Calculated properties

Formula & Symmetry & System & Method & V/N [A^3/atom] & experiment \\
\hline
rutile-type RuO$_{2}$ & - & -1.2% biaxial strain in the (001) plane & PET-MAD-S 1.6 (machine-learned potential) & 10.2 & unstrained RuO2 (P42/mnm): volume 10.45 Å³/atom (diffraction) \\
Hf$_{2}$ZrTiO$_{8}$ & P-42m & - & SevenNet-0 (machine-learned potential) & 11.0 & - \\
WMoO6 & P4/mmm & - & PBEsol & 13.6 & - \\
ordered W$_{0.375}$Mo$_{0.625}$N & P-3m1 & - & PBEsol & 9.9 & - \\
Pb$_{3}$MgSnS$_{5}$ & I4mm & +2% biaxial strain in the (100) plane & PBEsol & 24.7 & - \\
Hg3AsSe4I & P63mc & - & MACE-MPA-0+D3(BJ) (machine-learned potential) & 29.3 & - \\
Ag2Al3 & P-3m1 & -3% uniaxial strain along [0001] & PBE & 17.9 & - \\
TaRuO$_{4}$ & P2$_{1}$/c & - & MACE-MPA-0 (machine-learned potential) & 10.6 & - \\
ordered Ti$_{0.5}$Hf$_{0.5}$ & R-3m & - & PBEsol & 19.3 & - \\
PdNiSi & F-43m & - & LDA & 13.7 & - \\
ordered NiGe$_{0.5}$Si$_{0.5}$ & P2$_{1}$/m & +2% biaxial strain in the (001) plane & MACE-MPA-0 (machine-learned potential) & 13.1 & - \\
B$_{5}$NP$_{4}$ & Cm & -2% uniaxial strain along [010] & PET-OMat-S (machine-learned potential) & 10.3 & - \\
AuCu$_{3}$Sn$_{4}$ & Pmma & -1% biaxial strain in the (001) plane & PBEsol & 19.3 & - \\
CdZnW$_{2}$O$_{8}$ & P2 & -1.5% uniaxial strain along [010] & PET-OMat-S (machine-learned potential) & 12.4 & - \\
Cu2PbO2 & C2/c & - & vdW-DF2 & 17.7 & volume 15.08 Å³/atom (diffraction) \\
La$_{3}$AlB & Pm-3m & - & PBE & 29.7 & - \\